Computed values

With DFT-LDA, we obtain for CY<sub>3</sub> (No. 166) a calculated band gap of 0.00 eV.
Calculations on RhSbZr (No. 216) with hybrid DFT (HSE06) yield a calculated band gap of 1.56 eV.
With DFT (PBEsol), we obtain for HfW2SiC4 (P3m1) a calculated band gap of 0.00 eV.
With B3PW91, we obtain for MgO<sub>8</sub>P<sub>2</sub>Pb (No. 12) a calculated band gap of 3.03 eV.
With hybrid DFT (HSE06), we obtain for MgSe<sub>3</sub>Sr<sub>2</sub> (No. 71) a calculated band gap of 3.02 eV.
With hybrid DFT (HSE06), we obtain for Hf2Ti2O (P4/mmm) (-1% uniaxial strain along [110]) a calculated band gap of 0.00 eV.
With DFT (r2SCAN), we obtain for MgBeGe2As4 (I-4) (on the lattice of MgBeSi2As4) a calculated band gap of 0.98 eV.
Calculations on BaAg2GeSSe3 (P1) (+2% uniaxial strain along [100], other dimensions held) with evGW0@r2SCAN yield a calculated band gap of 1.40 eV.
With MS-PBEl, we obtain for CoAl2 (Fm-3m) a calculated band gap of 0.00 eV.
With hybrid DFT (HSE06), we obtain for BiFS (No. 186) a calculated band gap of 2.35 eV.
Calculations on RbNaLiP (R3m) (on the lattice of RbNaLiAs) with hybrid DFT (HSE06) yield a calculated band gap of 0.63 eV.
With hybrid DFT (HSE06), we obtain for NaAgS (Cmme) a calculated band gap of 3.15 eV.
With DD-r2SCANH, we obtain for lanthanum vanadate (No. 13) (with the lattice vectors of LaTaO<sub>4</sub>) a calculated band gap of 4.01 eV. When LaVO4 (P21/c) is measured, the optical gap is 3.4 eV (roughly, from a Tauc plot that assumes an indirect gap, at room temperature, by diffuse reflectance, on a polycrystal).
Calculations on HfIn<sub>4</sub>Ta (No. 123) (under biaxial strain of +2% in the (001) plane) with hybrid DFT (HSE06) yield a calculated band gap of 0.00 eV.
With hybrid DFT (HSE06), we obtain for I<sub>5</sub>K<sub>2</sub>P (No. 107) a calculated band gap of 2.46 eV.
With HISS, we obtain for CrMo<sub>3</sub>TiZr (No. 160) a calculated band gap of 0.00 eV.